Calculated properties

compound	symmetry	case	lab value	functional	remark	result
cadmium mercury zinc sulfide CdHgZn2S4	P3m1, trigonal	at 4 GPa	-	PBE	-	lowest zone-center optical phonon frequency (negative if imaginary) 20.85 cm⁻¹
AlZrCN	P4/mmm, tetragonal	+1.5% biaxial strain in the (001) plane	-	PET-OMAD-S (machine-learned potential)	without LO-TO splitting	highest Γ-point phonon frequency 594 cm⁻¹
LaScO3 (lanthanum scandium oxide)	P3m1, trigonal	-	LaScO3 (Pnma): band gap 6.0 eV (onset of optical conductivity)	GW (G0W0@PBE)	-	computed band gap 5.30 eV
B2NP	Cmm2, orthorhombic	-	-	HSE06@PBE	-	computed smallest direct gap 1.929 eV
CsGeI2Br	C2	-	-	PBE	-	harmonic mean of the directional hole effective masses 0.362 m0; ΔE vs. Pmmm order 7.748 meV atom⁻¹
chalcopyrite copper gallium selenide	I-42d, tetragonal	-	volume 21.76 Å³/atom (293 K, diffraction)	CHGNet 0.3.0+D3(BJ) (machine-learned potential)	-	mean atomic volume 21.6 A^3/atom
vanadium tungsten sulfide VW3S8	Imm2, orthorhombic	-	-	PBE+D3(BJ)	-	mass per unit volume 6.950 g/cm³; mean nearest-neighbor separation 2.381 Å; lattice parameter along the a axis 3.151 Å; lattice parameter b 23.84 Å; c 5.463 Å; average V-site bond length (6 nearest neighbors) 2.349 Å
Hf2SSe3	P3m1, trigonal	-	-	PBE+D3(BJ)	-	mean atomic volume 23.5 A^3/atom
NiPSe3 (nickel phosphorus triselenide)	R3, rhombohedral	+0.75% biaxial strain in the (0001) plane	-	LDA	-	largest on-site spin moment 0.923 Bohr magnetons
TiS (titanium(II) sulfide)	P-6m2, hexagonal	-	-	PBEsol	-	average Fermi velocity 2.505 10⁵ m/s; energy relative to the R-3m phase -151.3 meV atom⁻¹
copper manganese gallium selenide Cu2MnGaSe4	I-4, tetragonal	-1% uniaxial strain along [001]	-	LDA	-	D(E) averaged from about 0.2 eV below to about 0.2 eV above EF 0.317 states/eV per atom; spin polarization near EF 99.89 %; largest on-site spin moment 4.205 Bohr magnetons
scandium indium aluminum nitride Sc3InAl2N6	Cm, monoclinic	+1.5% biaxial strain in the (001) plane	-	PBEsol	doubtful	εs 42.9
WMoGeSi3	Cm, monoclinic	+3% biaxial strain in the (001) plane, other dimensions held	-	PET-MAD-S 1.6 (machine-learned potential)	-	E_strained − E_unstrained 34.75 meV atom⁻¹; average in-plane stress (tensile positive) 12.67 GPa
In5Sb4As	R3m, rhombohedral	+3% uniaxial strain along [0001]	-	LDA	-	computed band gap 0.00 eV
BaSrTi2O6 (BST 50/50)	R3m, rhombohedral	-	-	rigid-ion Morse (force field)	doubtful	mean atomic volume 12.5 A^3/atom
SiGe7	P3m1	-	-	PET-OMat-S (machine-learned potential)	-	mean atomic volume 23.4 A^3/atom
PbSi5Ge6	P3m1	-	-	r2SCAN	doubtful	D(E) averaged from about 0.4 eV below to about 0.4 eV above EF 0.093 states/eV per atom
tungsten zirconium titanium silicide WZr2TiSi4	Pm, monoclinic	-	-	PBE	-	ΔEf -0.63 eV atom⁻¹
titanium iridium germanide Ti4Ir7Ge6	Im-3m, cubic	-	-	PBEsol	-	mass per unit volume 12.88 g/cm³; mean nearest-neighbor separation 2.567 Å; lattice parameter along the a axis 7.982 Å; first-shell ⟨d⟩ at the Ir site 2.501 Å
Rb2FBr	P4/mbm	at 8 GPa	-	HSE06@PBE	-	computed band gap 5.85 eV
Ni3Ir	Pmm2	-	-	PBEsol	-	mass per unit volume 13.28 g/cm³; mean nearest-neighbor separation 2.508 Å; lattice parameter along the a axis 2.575 Å; lattice parameter b 4.115 Å; c 4.347 Å; average Ni-site bond length (12 nearest neighbors) 2.534 Å
iron cobalt nickel boride Fe2CoNiB4	Pm, monoclinic	+1.2% shear strain between [100] and [010]	-	PET-OMat-S (machine-learned potential)	-	E_strained − E_unstrained 0.691 meV atom⁻¹; stress in shear 2.285 GPa
Pt2Si	P63/mmc	at 16 GPa	-	PBE	-	computed band gap 0.00 eV
cobalt palladium fluoride CoPdF4	Cmmm, orthorhombic	+1.5% biaxial strain in the (001) plane, other dimensions held	-	PBE	-	mean nearest-neighbor separation 2.057 Å; minimum first-shell distance around F 1.988 Å; longest F–neighbour distance in the first coordination sphere 2.267 Å
Mn3Ir	P63/mmc	+1.6% biaxial strain in the (11-20) plane	-	PBEsol	-	strain along the (11-20) plane normal -1.141 %
potassium lanthanum hafnium oxide KLaHf2O6	I-42m, tetragonal	+3% uniaxial strain along [001]	-	MACE-MPA-0+D3(BJ) (machine-learned potential)	without LO-TO splitting	highest Γ-point phonon frequency 753 cm⁻¹
Y-Cu compound Y3Cu2	P6_3/m, hexagonal	+3% biaxial strain in the (11-20) plane	-	PBEsol	-	D(E) averaged from about 0.2 eV below to about 0.2 eV above EF 1.115 states/eV per atom; E_strained − E_unstrained 7.546 meV atom⁻¹; average in-plane stress (tensile positive) 1.899 GPa
strontium zirconium ruthenium oxide Sr2ZrRuO6	I4/m, tetragonal	+1% biaxial strain in the (001) plane	-	MACE-MPA-0 (machine-learned potential)	-	E_strained − E_unstrained 2.147 meV atom⁻¹; average in-plane stress (tensile positive) 2.536 GPa
Ba2GaSbO6	P4/mmm	-	-	MACE-MPA-0 (machine-learned potential)	-	bulk modulus B0 122 GPa
tantalum vanadium carbide Ta2VC3	Immm, orthorhombic	-	-	LDA	-	lattice parameter along the a axis 3.058 Å; lattice parameter b 4.332 Å; c 9.149 Å; mass per unit volume 12.30 g/cm³; mean nearest-neighbor separation 2.139 Å; minimum first-shell distance around Ta 2.151 Å
perovskite NaWO3	-	-	-	r2SCAN	-	D(E) averaged from about 0.2 eV below to about 0.2 eV above EF 0.197 states/eV per atom
hexagonal-diamond germanium	P6_3/mmc, hexagonal	+2.4% biaxial strain in the (0001) plane	-	Tersoff (force field)	-	E_strained − E_unstrained 14.25 meV atom⁻¹; average in-plane stress (tensile positive) 4.030 GPa